PBE run on magnesium silicon nitride (R3̄m, rhombohedral) finished: calculated smallest direct gap = 5.159 eV [experiment: MgSiN2 (Pna21): smallest direct gap = 6.35 eV (film, optical transmittance)]
LDA run on Cd2ZnS2Se (I-4m2), (100) surface, 6.1 Å film finished: calculated smallest direct gap = 1.436 eV
HSE06@PBE run on (100) Al₂GaP₃ surface (I4̄m2, tetragonal), 7.8 Å film finished: calculated smallest direct gap = 2.561 eV
PBEsol run on (100) boron thiophosphate surface (I4̄, tetragonal), 5.3 Å film finished: calculated smallest direct gap = 2.307 eV [experiment: bulk BPS4 (alloy, Ibam): band gap = 3.3 eV (UV-vis-NIR spectroscopy)]
PBE0@PBE run on (100) orthorhombic lithium thiogallate surface, 9.8 Å film finished: calculated smallest direct gap = 4.382 eV [experiment: bulk LiGaS2 (Pna21): band gap = 4.15 eV]
HSE06@PBE run on ZnGeBr₆ (R3, rhombohedral), 2D slab, 2 layers finished: calculated smallest direct gap = 2.443 eV
HSE06@PBE run on wurtzite SiGe (P63mc) finished: calculated smallest direct gap = 1.072 eV
HSEsol run on Ge4Si (C2/m), (100) surface, 17.1 Å film, hydrogen-capped (remark: doubtful: the cell's symmetry or starting geometry may have kept it from a lower structure) finished: calculated smallest direct gap = 1.470 eV [experiment: Si0.2Ge0.8 (hexagonal (lonsdaleite, 2H) random alloy, P63/mmc): band gap = 0.57 eV (nanostructure, 4 K, photoluminescence)]